Formula  Space group  Case  Theory  Remark  Result  expt.
CdZnSe2  R3m  (11-20) surface, 4.1 Å film  PBEsol+D3(BJ)  -  theoretical electronic band gap 2.4 eV  bulk CdZnSe2 (alloy, F-43m): band gap = 2.1 eV (experimental value quoted from Adachi's 2009 compilation)
cuprite-type silver oxide  -  v_O (q = 0), 48-atom cell, Ag-rich  LDA  -  E_f 0.4 eV  -
zinc-blende BP  F-43m  -  WC  -  theoretical electronic band gap 1.1 eV  band gap = 2.0 eV (zinc blende)
TaSTe  I-4m2, #119  v_S (q = 0), 24-atom cell  GGA-PBE  doubtful  D(E) averaged from about 0.4 eV below to about 0.4 eV above EF 0.655 states/eV per atom  -
Sc5InN6(010) slab  Cmmm, #65  20.5 Å film  vdW-DF-cx  -  valence band maximum below the vacuum level 3.8 eV  -
MnCo4Ni3  P-4m2, #115  -  GGA-PBEsol  -  a 3.506 Å; lattice constant c 6.904 Å  -
ordered W0.5Mo0.5STe  P3m1, #156  Bi_Te (next to 3 Mo), 1 in 8  PBE+D3(BJ)  -  substitutional energy 1.2 eV  -
In2GaAl3N6  Cm  Zn substituting for In (site 1 of 2), 1 in 6  GGA-PBEsol  -  substitutional energy 1.1 eV  -
In2GaP3  P3m1  Pb substituting for In (site 2 of 2), 1 in 8  GGA-PBE  -  a 4.138 Å; lattice constant c 10.14 Å; ⟨dNN⟩ (dopant site, 4-fold coordination) 2.688 Å; relative change in volume per atom 2.286 %  -
Ag5HgSn2  Pm, #6  As_Sn (site 1 of 2), 1 in 8  r²SCAN  -  substitutional energy 0.3 eV  -
ordered Cd0.5Hg0.5ZrS3  R32, #155  -  PET-MAD-S 1.6 (machine-learned potential)  -  average volume per atom 23 Å3/atom  -
matlockite-type BaFI  P4/nmm, #129  I_i (q = 0), 24-atom cell, from the pure elements  GGA-PBEsol  -  E_f 2.8 eV  -